DFT results

We ran GGA-PBEsol on W2CoCu (Pmm2) and found that its volume is 13 A^3/atom.

When ordered LuCuSTe₀.₅Se₀.₅ (Cm) is calculated with GGA-PBEsol (remark: doubtful), the static dielectric constant κ is 17.

When MgV₂O₆ (C2/m) is calculated with r2SCAN meta-GGA (remark: doubtful: this method may have relaxed the cell to another structure than the given one), the calculated band gap Eg is 3.0 eV.

When Ru3As2P10 (P1) is calculated with SevenNet-l3i5 (machine-learned potential), the heat of formation is -0.4 eV per atom.

We ran r2SCAN meta-GGA on Ba₃Se₂Te (P3̄m1) and found that its CBM effective mass is 0.41 mₑ.

We ran r2SCAN meta-GGA on Ta4W2Ti3 (P-3m1) and found that its volume is 17 A^3/atom.

We ran GGA-PBEsol on NiIn₄ (Pm3̄m) and found that its Poisson's ratio (Hill) is 0.353, its longitudinal wave velocity of the polycrystalline aggregate is 3.462 km s⁻¹, its shear sound speed (polycrystalline) is 1.648 km s⁻¹ and its Debye temperature derived from elastic moduli is 191.8 K.

Experiment gives V2O5 (C2/c) a = 11.972, b = 4.702, c = 5.325 Å (powder, X-ray diffraction, on the paper's own axes). Experiment gives unstrained V2O5 (Pmmn) a density of 3.36 g/cm³ (293 K). When B-V₂O₅ (C2/c) (under biaxial strain of +4.5% in the (010) plane) is calculated with r2SCAN meta-GGA, the length of lattice vector a is 12.38 Å, the b lattice parameter is 4.503 Å, the c lattice constant is 5.584 Å, the mass density is 3.997 g/cm³, the average distance from each atom to its closest neighbor is 1.688 Å and the minimum distance from O to its nearest neighbors is 1.629 Å.

When CaMg₂Sb₂ (P3̄m1) (under uniaxial strain of +1.5% in the [112̄0] direction, other dimensions fixed) is calculated with r2SCAN meta-GGA, the total energy per atom referenced to zero strain is 1.660 meV per atom and the stress along the uniaxial loading direction (positive for tension) is 1.258 GPa.

When InAlSTe (Pm) (+1% biaxial strain in the (001) plane, other dimensions held) is calculated with HSE06 hybrid DFT, the calculated lowest direct band-gap energy E_dir is 1.957 eV.

We ran HSE06 hybrid DFT on TiTaCr₄ (F4̄3m) and found that its electronic density of states near the Fermi level (within about 0.2 eV) is 0.396 states/eV per atom.

When Cs2KAl3Bi3H3 (R3) is calculated with WC, the excess enthalpy over a mechanical mixture of P3m1 CsAlBiH and P3m1 KAlBiH is 1.992 meV per atom.

When SiC (C2/m) (under uniaxial strain of -3.6% in the [100] direction, other dimensions fixed) is calculated with PET-OMat-S (machine-learned potential), the lowest q = 0 optical phonon frequency ν_opt (minus sign if imaginary) is 206.9 cm⁻¹.

When K₂SrCd₂S₄ (C2/m) is calculated with PET-OMat-S+D3(BJ) (machine-learned potential), the heat of formation is -1.3 eV per atom.

When Ta5NbS6 (P-31m) is calculated with HSE06 hybrid DFT, the calculated band gap Eg is 0.0 eV.

We ran SCAN0 on Y2GeO5 (Cmc21) (-1% biaxial strain in the (001) plane) and found that its calculated lowest direct band-gap energy E_dir is 4.963 eV.